DFT results

1. BaMg2Bi2 (P-3m1), +2.4% uniaxial strain along [0001]: LDA calculated VBM–CBM gap 0.49 eV
2. monoclinic ordered WS0.75Se1.25 (Pm, monoclinic): PBE+D3(BJ) calculated VBM–CBM gap 0.81 eV
3. orthorhombic AsCu3S4 (Pmn2_1, orthorhombic), +0.8% (001) biaxial strain: SCAN (remark: doubtful: the gap is so narrow that the bands may be crossed or inverted) calculated VBM–CBM gap 0.09 eV; vs measured: unstrained AsCu3S4 (Pmn21): band gap = 1.24 eV
4. orthorhombic ordered AlAs0.75Sb0.25 (Amm2, orthorhombic), lattice parameters set to Ga4As3Sb values: HSEsol calculated VBM–CBM gap 1.38 eV
5. tetragonal Co3FePt4 (P-4m2, tetragonal): PBEsol calculated VBM–CBM gap 0.00 eV
6. monoclinic HfSi4TiZr2 (Pm, monoclinic): revPBE calculated VBM–CBM gap 0.00 eV
7. BiAlO3 (R-3c): r2SCAN+D3(BJ) calculated VBM–CBM gap 2.99 eV
8. tetragonal S3W (P4/mbm, tetragonal): RPBE calculated VBM–CBM gap 0.78 eV